Calculated properties

According to r2SCAN+U, YCuO3 (Pbcm) has a weighted surface energy γ̄ (Wulff shape) of 1.12 J/m^2, an equilibrium morphology flatness of 1.35, an elongation of the Wulff polyhedron of 1.03, a degree of sphericity of the equilibrium crystal habit of 0.88 and an energy of formation of a 5 nm nanocrystal of -2.199 eV per atom. According to r2SCAN, the YHf2ZrN4(01-18) surface (R-3m) has a specific surface energy of 1.5 J/m^2. At the r2SCAN level, Mg3Hf4N8 (R-3m) (remark: the magnetic order is undecided) shows a maximum local magnetic moment of 0.22 μB, a saturation magnetization of 0.00 T, a Fermi-level spin polarization magnitude of 0.00 % and an energetic preference for ferromagnetism over the lowest-lying alternative ordering of -1 meV per magnetic atom. As measured, CuTaO3 (R-3c) has a band gap of 2.23 eV (powder, diffuse reflectance). At the HSE06 level, CuTaO3 (C2/m) shows a calculated band-gap energy of 2.9 eV.